Computed values

compound & symmetry & functional & atomic volume [Å³ per atom] & expt. \\
\hline
Rh-Pt-Al compound Rh8Pt2Al & C2/m & DFT (r2SCAN) & 14.0 & - \\
Bi2O2(BO3) & Cmc21 & DFT (r2SCAN) & 12.8 & - \\
Eu2Y3S6 & C2/m & DFT (r2SCAN) & 24.9 & - \\
Na8P8O24·6H2O & P-1 & DFT (r2SCAN) & 12.0 & - \\
calcium cerium niobium oxide CaCeNb2O8 & I-4 & DFT (r2SCAN) & 12.6 & - \\
YRh2Ge2 & I4/mmm & DFT (r2SCAN) & 17.4 & volume = 17.18 Å³/atom (diffraction) \\
Cu3Ni(OH)6Br2 & R-3m & r2SCAN+U & 11.0 & - \\
magnesium copper silver arsenide Mg2CuAgAs2 & Pm & DFT (r2SCAN) & 18.5 & - \\
Ba-Sr-Ca compound Ba2SrCa6 & C2/m & DFT (r2SCAN) & 49.7 & - \\
Fe-Pd-Au compound Fe6Pd5Au & Immm & DFT (r2SCAN) & 13.9 & - \\
lanthanum germanide La2Ge9 & Pmmn & DFT (r2SCAN) & 22.4 & - \\
Sr-Ag-Au compound Sr4Ag3Au5 & Pm & DFT (r2SCAN) & 24.9 & - \\
Zr-Co-In compound Zr3Co2In7 & Cmmm & DFT (r2SCAN) & 20.9 & - \\
Ba-La-Ag compound BaLaAg10 & Pmmm & DFT (r2SCAN) & 22.0 & - \\
Y-Au-In compound YAu4In & Cmmm & DFT (r2SCAN) & 19.8 & - \\
ScZrIn3 & P21/c & DFT (r2SCAN) & 22.6 & - \\
Y-Pt-Ag-Al compound Y2Pt4AgAl3 & P-4m2 & DFT (r2SCAN) & 18.6 & - \\
potassium mercury bromide KHgBr & P4/nmm & r2SCAN+rVV10 & 34.0 & - \\
calcium nickel ruthenium boride CaNiRuB2 & I-4m2 & DFT (r2SCAN) & 13.7 & - \\
titanium niobium tin nitride Ti3NbSn2N2 & P3m1 & DFT (r2SCAN) & 14.7 & - \\
Ca2MgSi2O7 & P21/c & DFT (r2SCAN) & 12.3 & Ca2MgSi2O7 (P-421m): volume = 12.93 Å³/atom (diffraction) \\
La-Co compound La4Co3 & R-3m & DFT (r2SCAN) & 25.1 & - \\
lanthanum chromium germanide LaCrGe3 & P63/mmc & DFT (r2SCAN) & 19.8 & volume = 19.20 Å³/atom (295 K, diffraction) \\
Ta-Ni-Pd compound TaNiPd6 & I4/mmm & DFT (r2SCAN) & 14.6 & - \\
LaAgGa & C2/m & DFT (r2SCAN) & 23.9 & - \\
Tl2GeIBrCl2 & I4mm & r2SCAN+rVV10 & 32.0 & - \\
scandium americium oxide ScAm6O12 & R-3 & DFT (r2SCAN) & 14.3 & - \\
rubidium potassium cobalt fluoride Rb3K3CoF8 & R-3m & r2SCAN+U & 20.3 & - \\
YNi2Zn & P63/mmc & DFT (r2SCAN) & 16.2 & - \\
potassium calcium cerium sulfide K4CaCe3S8 & R-3m & r2SCAN+rVV10 & 27.1 & - \\
Fr2HgF4 & I4/mmm & DFT (r2SCAN) & 23.2 & - \\
strontium lanthanum thorium nitride SrLa2ThN4 & Fmm2 & DFT (r2SCAN) & 18.5 & - \\